When ordered Ba0.5Sr0.5TiSn2O6 in I4mm ((001) plane strained biaxially by +2%, remaining dimensions unchanged) is calculated with GW (G0W0@HSE06), the calculated band gap Eg is 3.2 eV.
We ran PBEsol+DMFT on Mn4HgO5 in I4/m and found that its calculated band gap Eg is 0.0 eV.
When Cr4InTe8 in F-43m (spins parallel) is calculated with HSE12s, the calculated band gap Eg is 0.0 eV.
Measurements on unstrained CdSiO3 (P21/c) find a band gap of 5.1 eV (powder, 10 K, synchrotron UV-VUV luminescence excitation edge). When parawollastonite-type CdSiO3 (+2% [010] uniaxial strain) is calculated with GGA-PBEsol, the calculated band gap Eg is 2.6 eV.